First-principles data

Task: estimate the PET-MAD-S 1.6 (machine-learned potential) result for tetragonal Cu₃CS₄ (space group I4̄2m) (uniaxial [001] strain of +0.5%).
Answer: atomic volume 15 A^3/atom

Q: What does DFT (PBEsol) give for NiPd2CuSn4 (space group C2/m)?
A: The lowest Γ-point phonon frequency excluding acoustic modes (imaginary reported as negative) is 70.15 cm-1.

Task: estimate the PET-OMat-S (machine-learned potential) result for orthorhombic Zr₃C₄ (space group Immm).
Answer: lowest Γ-point phonon frequency excluding acoustic modes (imaginary reported as negative) -141.8 cm-1

Q: What does SevenNet-l3i5 (machine-learned potential) give for tetragonal ordered V₃W₀.₅Mo₀.₅ (space group P4/mmm)?
A: The compression modulus is 215 GPa.

Q: What does PET-OMAD-S (machine-learned potential) give for HfZr5C6 (space group C2/m) (+0.75% biaxial strain in the (100) plane)?
A: The atomic volume is 13 A^3/atom.

Q: What does optB88-vdW give for tetragonal ordered MgSn₀.₅Si₀.₅N₂ (space group I4̄2m)?
A: The hole eff. mass (directional harmonic avg.) is 1.413 m0.

Q: What does DFT (r2SCAN) give for TlHgSbBr6 (space group P312)?
A: The CBM effective mass is 1.05 m0.

Task: estimate the HSE06+D3(BJ) result for 3R-TaSe₂ (under 4 GPa pressure).
Answer: density of states within about 0.2 eV of the Fermi energy 0.588 states/eV per atom and average Fermi velocity 3.798 10⁵ m/s

Task: estimate the PET-OMat-S (machine-learned potential) result for tetragonal Ba₂MgAg₃Sn₄ (space group P4̄m2).
Answer: single-crystal elastic constant C44 22.14 GPa, Hill-averaged Poisson ratio 0.320, vL (polycrystal) 3.317 km/s, transverse wave speed cT in a polycrystalline solid 1.706 km/s and Debye temperature derived from elastic moduli 187.3 K

Task: estimate the DFT (PBEsol) result for trigonal NbMo₅ (space group P3̄m1).
Answer: compression modulus 265 GPa

Q: What does PET-OMAD-S+D3(BJ) (machine-learned potential) give for tetragonal ordered Cs₀.₂₅Rb₀.₂₅K₀.₅SrBi (space group I4mm) (ε_biax = -1.6% in the (001) plane)?
A: The atomic volume is 42 A^3/atom.

Q: What does DD-r2SCANH give for triclinic C₄H₆O₂S₂ (space group P1̄)?
A: The computed minimum direct band gap is 5.674 eV.

As measured, unstrained Cr2B (Fddd) has a band gap of 0 eV (a metal, no gap).
Q: What does DFT (PBEsol) give for orthorhombic Cr₂B (uniaxial [100] strain of +4.5%)?
A: The computed electronic band gap is 0.0 eV.

Task: estimate the DFT (PBEsol) result for LiRa2ReO6 (space group Fm-3m).
Answer: atomic volume 14 A^3/atom

Task: estimate the MACE-MPA-0 (machine-learned potential) result for hexagonal ScZn₅ (space group P6/mmm).
Answer: Hill shear modulus 52.60 GPa, Young's modulus (Voigt–Reuss–Hill average) 129.4 GPa, single-crystal elastic constant C11 134.7 GPa, single-crystal elastic constant C12 41.78 GPa, single-crystal elastic constant C13 48.08 GPa and single-crystal elastic constant C33 180.1 GPa

Q: What does DFT-LDA give for hexagonal Mn₅Ge (space group P6̄2m)?
A: The density of states within about 0.2 eV of the Fermi energy is 0.958 states/eV per atom.

Q: What does DFT (PBEsol) give for orthorhombic In₅AlN₃Sb₃ (space group Amm2)?
A: The lowest Γ-point phonon frequency excluding acoustic modes (imaginary reported as negative) is -205.9 cm-1.

Q: What does DFT (PBEsol) give for trigonal ordered GaSb₀.₅P₁.₅ (space group P3m1)?
A: The atomic volume is 23 A^3/atom.

Q: What does DFT (r2SCAN) give for cubic KCaHgSb (space group P4̄3m) (in the KBaHgSb lattice)?
A: The CBM effective mass is 0.74 m0.

Experiment gives Na3TaF8 (C2/c) at ambient pressure a volume of 12.42 Å³/atom (diffraction).
Task: estimate the DFT-LDA result for monoclinic Na₃TaF₈ (space group C2/c) (under 4 GPa pressure).
Answer: atomic volume 11 A^3/atom

Q: What does PBEsol+DMFT give for rhombohedral TlCrF₆ (space group R3̄) (ε_biax = +1.5% in the (0001) plane)?
A: The largest long-lived d-shell local moment in the paramagnetic state is 2.928 Bohr magnetons and the largest instantaneous d-shell magnetic moment is 3.019 Bohr magnetons.

Task: estimate the r2SCAN+rVV10 result for tetragonal Sc₅MnPd₄ (space group P4/mmm).
Answer: density of states within about 0.2 eV of the Fermi energy 0.759 states/eV per atom, electron spin polarization in an energy window around EF -19.61 % and largest local magnetic moment (spin contribution) 3.823 Bohr magnetons

Q: What does rev-vdW-DF2 give for tetragonal NaLaTi₂O₆ (space group P4/mmm) (ε_biax = +2% in the (100) plane)?
A: The computed minimum direct band gap is 2.097 eV.

Task: estimate the RPA@r2SCAN result for cubic La₂AgSi (space group Fm3̄m).
Answer: heat of formation -0.4 eV atom⁻¹